First-principles data

## D019 Ti3Sn (P63/mmc), (10-10) surface, 15.2 Å film
DFT (PBEsol) results
surface energy: 1.74 J/m2

## Sc4Ag2MgCu (#38)
DFT (PBEsol) results
V/N: 19.3 Å³ per atom

## ZrNiAuAl (#164)
hybrid DFT (HSE06) results
remark: doubtful: it includes the strain energy of another functional's geometry
ΔHf: -0.65 eV atom⁻¹

## ramsdellite titanium dioxide (#62), As incorporated on the O sublattice (As_{O}) (site 1 of 2), 1 in every 16 substituted
DFT (r2SCAN) results
lattice parameter a: 9.527 Å
length of lattice vector b: 2.980 Å
length of lattice vector c: 5.093 Å
average of the 3 shortest interatomic distances from the doping site: 2.481 Å
lattice volume change on a per-atom basis: 6.159 %

## AuCu2I2Br2 (#35)
hybrid DFT (HSE06) results
calculated energy gap: 0.00 eV

## BaSr2Zn4 (Immm), (100) surface, 4.4 Å film
hybrid DFT (HSE06) results
calculated energy gap: 0.00 eV

## ZrPt7Si2(100) surface (#139), 4.0 Å thick film
r2SCAN+rVV10 results
remark: doubtful: it includes the strain energy of another functional's geometry
surface energy: 2.36 J/m2

## CuCr2Se4 (#141)
DFT (PBEsol) results
DOS within ~0.4 eV of EF: 0.343 states/eV per atom
near-EF spin polarization: 66.67 %
maximum local spin moment: 2.753 Bohr magnetons
lab value: CuCr2Se4 (Fd-3m): ordered moment 2.81 μB (for Cr, neutron diffraction)

## ordered CuCNSe0.25S0.75 (#160)
HISS+SOC results
remark: doubtful: it includes the strain energy of another functional's geometry
mixing enthalpy with respect to R3m CuCNS and R3m CuCNSe: 1.441 meV/atom

## LiZnBO3 (#2), Ge incorporated on the B sublattice (Ge_{B}) (site 2 of 2), 1 in every 8 substituted
mTASK results
net μ_spin per cell: 1 Bohr magnetons
maximum local spin moment: 0.359 Bohr magnetons

## BaZnO2 (barium zincate) (#33), (010) surface plane, 11.0 Å thick film
DFT (r2SCAN) results
surface energy: 0.56 J/m2

## Ta2TiO6(001) surface (#136), 8.9 Å thick film
r2SCAN+rVV10 results
conduction band minimum below the vacuum level: 3.62 eV

## Ba2SrMgO (#123), K incorporated on the Ba sublattice (K_{Ba}), 1 in every 12 substituted
MS-PBEl results
remark: doubtful: it includes the strain energy of another functional's geometry
substitution energy E_sub: 0.67 eV

## NaSc2BiO6 (R3)
hybrid DFT (HSE06) results
calculated E_LUMO − E_HOMO: 3.286 eV

## LaFeAl4 (#51)
hybrid DFT (HSE06) results
DOS within ~0.4 eV of EF: 0.426 states/eV per atom

## Cu3PS4 (copper thiophosphate) (#31), Cr incorporated on the Cu sublattice (Cr_{Cu}) (site 1 of 2), 16.7% Cr substitution
hybrid DFT (HSE06) results
lattice parameter a: 7.449 Å
length of lattice vector b: 6.327 Å
length of lattice vector c: 6.129 Å
average of the 4 shortest interatomic distances from the doping site: 2.466 Å
lattice volume change on a per-atom basis: 2.618 %